First-principles data

r²SCAN+rVV10 predicts that triclinic Hf₂ON₂ (P1) has a cell volume per atom of 13 Å³/atom. r2SCAN predicts that orthorhombic ScGaGe (Cmcm) has a cell volume per atom of 18 Å³/atom. r²SCAN+rVV10 predicts that triclinic LiGdHg₂₂Cd₈S₃₂ (P1) has a cell volume per atom of 25 Å³/atom. r2SCAN predicts that ScPtIn (P-62m) has a cell volume per atom of 19 Å³/atom. r²SCANh predicts that rhombohedral tristrontium tungstate (R-3) has a cell volume per atom of 15 Å³/atom. r²SCAN+U gives rhombohedral CoBO₃ (R-3c) a cell volume per atom of 8 Å³/atom. r2SCAN predicts that orthorhombic CrZr₂O₄(AsO₄)₂ (Pbcn) has a cell volume per atom of 17 Å³/atom. r²SCAN+rVV10 predicts that rhombohedral Pb₄SF₆ (R-3m) has a cell volume per atom of 19 Å³/atom. r2SCAN predicts that Sc2NiGe6 (Cmmm) has a cell volume per atom of 17 Å³/atom. r2SCAN predicts that hexagonal Ni₆RuZn (P-6m2) has a cell volume per atom of 11 Å³/atom. r2SCAN predicts that hexagonal thallium(I) orthovanadate (P6₃) has a cell volume per atom of 22 Å³/atom. r2SCAN predicts that monoclinic CoNi₃Pt₂ (P2/c) has a cell volume per atom of 12 Å³/atom. SCAN gives silver subfluoride (Ag2F) (P-3m1) a cell volume per atom of 15 Å³/atom. In experiments on it, the volume is 14.56 Å³/atom (diffraction). HSE06 gives orthorhombic Ag₃PSe₄ (Pmn2₁) a cell volume per atom of 25 Å³/atom. r²SCAN+rVV10 gives tetragonal Ba₂YO₃ (I4mm) a cell volume per atom of 22 Å³/atom. r²SCAN+rVV10 predicts that TiNb3S6 (Pmma) has a cell volume per atom of 18 Å³/atom. r2SCAN gives Zr3In2N2 (R-3m) a cell volume per atom of 17 Å³/atom. r2SCAN gives trigonal Ti₁₉Ge₂S₃₆ (P-3m1) a cell volume per atom of 20 Å³/atom. r2SCAN gives monoclinic Ti₄MoB₂HTe (C2/m) a cell volume per atom of 13 Å³/atom. r²SCAN+rVV10 predicts that trigonal SrTh₂SiBi₂ (P-3m1) has a cell volume per atom of 33 Å³/atom. r2SCAN gives Ag11As (C2/m) (no spin) a cell volume per atom of 17 Å³/atom. r2SCAN gives Th3Te (C2/m) (no spin) a cell volume per atom of 31 Å³/atom. r²SCAN+rVV10 gives rhombohedral Ba₈La₆H₃₂Se (R-3) a cell volume per atom of 16 Å³/atom. r2SCAN gives tetragonal SmRu₂Ge₂ (I4/mmm) a cell volume per atom of 18 Å³/atom. In experiments on it, the volume is 17.88 Å³/atom (diffraction).